HSE06@PBE gives Sn2BiNbO6 (space group Amm2) a calculated band gap of 3.4 eV.
HSE06@PBE gives half-Heusler LiMgP (space group F-43m) a calculated band gap of 2.2 eV. When it is measured, the band gap is 2.43 eV (optical).
HSE06@PBE predicts that ZrGe2SiO8 (space group Cmmm) has a calculated band gap of 4.0 eV.
LDA (VWN) gives HfO8Sn3 (space group C2/m) a calculated band gap of 1.5 eV.
PBE+D3 predicts that demicheleite-(Cl) (BiSCl) (space group Pnma) has a calculated band gap of 1.7 eV. In experiments on it, the band gap is 1.89 eV (SbSI type).
GGA-PBE gives ordered In0.75Ga0.25Sb (space group R3m) a calculated band gap of 0.0 eV.
PBE0@PBE predicts that ordered AlIn0.5Ga0.5O3 (space group P-3m1) (uniaxial strain ∥ [0001]: +0.75%) has a calculated band gap of 5.3 eV.
HSE06 predicts that rutile GeO2 (space group P42/mnm) has a calculated band gap of 3.7 eV. Experimentally, GeO2 (P42/mnm) has a band gap of 4.68 eV (rutile, 10 K, optical absorption).
HSE06@PBE predicts that KLaO6Zr2 (space group Pmm2) has a calculated band gap of 5.3 eV.
SCAN gives rock-salt aluminum nitride a calculated band gap of 5.4 eV. In the lab, AlN (wurtzite, P63mc) shows a band gap of 6.2 eV (300 K, direct).
GGA-PBEsol predicts that CuHO6V2 (space group R3) has a calculated band gap of 0.4 eV.
HSE06@PBE predicts that C2GaN (space group P2221) has a calculated band gap of 1.7 eV.
HSE06@PBE gives orthorhombic calcium hafnate (space group Pnma) (+1.5% biaxial strain parallel to (100)) a calculated band gap of 6.4 eV.
HSE06 gives HfTiO4 (space group P21/m) a calculated band gap of 4.9 eV. When HfTiO4 (orthorhombic, Pbcn) is measured, the optical gap is 3.42 eV (film, annealed, indirect allowed transition, XPS Hf:Ti 0.38:0.62, optical absorption).
r²SCAN gives Pb3TiZr2O9 (space group Cmmm) (at 12 GPa) a calculated band gap of 3.0 eV.
HSE06 gives ordered GaP0.5As0.5 (space group P3m1) (constrained to the In2PAs lattice) a calculated band gap of 0.2 eV. In experiments on unstrained GaP0.5As0.5 (alloy, F-43m), the band gap is 2.0 eV (300 K).